DFT results

At the DFT-PBEsol level, chalcopyrite CuGaS2 (space group I-42d) shows an a-axis length of 5.280 Å and a lattice parameter c of 10.483 Å. When it is measured, a = 5.349, c = 10.47 Å (chalcopyrite). According to mBJ, RbH3Se2O6 (space group P212121) (geometry: r2SCAN) has a calculated smallest direct gap of 5.51 eV. In the lab, it shows an optical gap of 4.84 eV (single crystal, 293 K, optical absorption edge). At the AM05 level, cubic thallium manganese chloride shows a calculated bandgap energy of 2.31 eV. According to r2SCAN+rVV10, CuBaSeF (space group P4/nmm) has a calculated bandgap energy of 1.69 eV. As measured, it has a band gap of 3.0 eV (optical measurement). According to HSE06+D3, bismuth tellurochloride (space group P63mc) has an a-axis length of 4.204 Å and a lattice parameter c of 12.214 Å. Experimentally, BiTeCl (P63mc) has a = 4.245, c = 12.399 Å (hexagonal layered low-pressure phase, single crystal, single-crystal XRD). At the OFR2 level, CsCl-type AuTm (space group Pm-3m) shows an atomic volume of 21.4 Å^3/atom. When it is measured, the volume is 21.80 Å³/atom (diffraction). At the optB86b-vdW level, scacchite (MnCl2) (space group R-3m) shows an a-axis length of 3.647 Å and a lattice parameter c of 17.493 Å. Measurements on it find a = 3.686 Å (CdCl2 type). According to DFT-r2SCAN, cesium thiocyanate (space group Pnma) has an atomic volume of 26.7 Å^3/atom. When it is measured, the volume is 26.31 Å³/atom (diffraction). At the optB86b-vdW level, PbFeO(BO3) (space group Pnma) (remark: in its own antiferromagnetic order) shows a magnetic moment of 0.00 μB/atom. According to vdW-DF-cx, CuHgSe2O6 (space group P21/c) has a m_spin(Cu) of 0.58 Bohr magnetons. At the r2SCANh level, rock-salt lead selenide shows a high-frequency relative permittivity of 15.8. Experimentally, it has an electronic permittivity of 22.9 (298 K). According to DFT (LDA), alpha-magnesium has an a-axis length of 3.132 Å and a lattice parameter c of 5.087 Å. In the lab, Mg (P63/mmc) shows a = 3.209, c = 5.21 Å (298 K).